r²SCAN+rVV10 run on Mn2HfSe4 [P2/m] finished: volume per atom = 22.0 Å3/atom
r2SCAN run on La2ScN3 [P63/mmc] finished: E_f = -1.56 eV per atom
r²SCANh run on Ca2Ga2O5 [Ima2] finished: calculated smallest valence-to-conduction band separation at the same k-point = 3.91 eV, crystal density = 4.61 g cm⁻³, signed distance to the hull of all other phases (positive above) = 7 meV/atom
r2SCAN run on ScAlSiO5 [Pnnm] finished: crystal density = 3.12 g cm⁻³, signed distance to the hull of all other phases (positive above) = 74 meV/atom, atomization energy per atom = 6.64 eV per atom
HSE06 run on HgSeS3 [P31] finished: calculated E_g = 2.36 eV
r2SCAN run on Mg9CoPd2Au6 [P-31m] finished: modulus of rigidity (G) = 35 GPa, Young's modulus E = 92 GPa
r2SCAN run on Cu3Co6Se8 [P-4m2] finished: volume per atom = 19.7 Å3/atom
r2SCAN run on In2Al [P-1] finished: E_f = 0.01 eV per atom
PBEsol+DMFT at 600 K with a fixed double counting, paramagnetic run on LuZrMnB6 [Pmma] finished: paramagnetic DMFT band gap = 0.0 eV, DMFT mass enhancement = 1.20, Sommerfeld parameter γ per f.u. in dynamical mean-field theory (DMFT) = 3.5 mJ/(mol K²), highest DMFT-calculated instantaneous local moment along the quantization axis = 1.82 μB, largest dynamically screened local magnetic moment along a single axis in the paramagnetic phase (DMFT) = 0.20 μB
r2SCAN run on Cr3ZnB [Cmcm] finished: magnetization M = 0.32 Bohr magnetons per atom
r²SCAN+rVV10 run on Cu2O(SeO3) [P213] finished: calculated smallest valence-to-conduction band separation at the same k-point = 1.29 eV; vs lab value: optical gap = 2.5 eV (roughly, the onset of charge-transfer excitations, at 15 K, by spectroscopic ellipsometry, on a single crystal)
G₀W₀@r²SCAN run on ordered Ba0.5Sr1.5BiFeO6 [P1], start: r²SCAN finished: E_g (G0W0/r2SCAN) = 1.31 eV, exchange splitting of the conduction band minimum from G0W0 on top of r2SCAN = 0.00 eV, exchange splitting of the valence band maximum from G₀W₀ on top of r²SCAN = 0.00 eV